Simulation summary

r2SCAN with independent particles and HSE06's gap, where absorption reaches 1 per μm predicts that Li2Ge3ON4 [Cm] (gap: HSE06, wavelength: 589, thickness: 500) (remark: by direct transitions alone, 0.28 eV above the indirect gap) has a threshold energy hν for an absorption coefficient of 1 per micron of 3.37 eV.
PBEsol, Reuss's bound at 300 K predicts that skutterudite RhP3 has a Reuss-averaged bulk modulus at room temperature (PBEsol) of 162.6 GPa.
r²SCAN predicts that NiLiGe [P4/nmm] (wavelength: 633, thickness: 10) has a lowest plasma energy Ep over electric-field directions of 1.64 eV, a spectral reflectance at 633 nm of 60 %, a plasmonic figure of merit −ε′/ε″ at 633 nm of 0.44, a CIELAB lightness of 80, an a* (+ red, − green) of -2 and a CIELAB yellow-blue coordinate b* of 18.
r²SCAN predicts that BaB2O4 [Pbcn] has a mean atomic volume of 14.1 Å3/atom. Measurements on BaB2O4 (R3c) find a volume of 13.73 Å³/atom (293 K, diffraction).
r2SCAN+rVV10 gives TcMo2KTe3 [Pm] a formation energy from the elements of -0.51 eV atom⁻¹.
r2SCAN+rVV10 predicts that Li2Si3O7 [Aem2] has a net magnetization of 0.00 μ_B/atom.
r2SCAN's bands with HSE06's correction to the gap (with spin-orbit coupling) predicts that LuSI [R-3m] (temperature: 300, carriers: holes, doping: 19) has a calculated E_gap with SO coupling of 3.13 eV.
r2SCAN+rVV10 predicts that KLaCdAs2 [Cmc21] has a mean atomic volume of 28.5 Å3/atom.
BSE on r2SCAN gives (HF)3(NF3) [P21] a linear dichroism at the N 1s absorption edge of 10.437 Mb and an energy of the first N K-edge peak below the conduction band minimum (BSE) of 9.4 eV.
crystal optics for second-harmonic generation (r2SCAN's bands, shifted to HSE06's gap) predicts that BaLi2GeO4 [I-42m] (wavelength: 1064) has a Δn at 1064 nm of 0.018 and a min. phase-matched λ2ω of 592 nm.
r²SCAN gives K2NO2I [Cm] a calculated direct gap Eg^dir of 3.21 eV.
r²SCAN gives BaTl2S2 [R-3m] a formation energy from the elements of -1.23 eV atom⁻¹.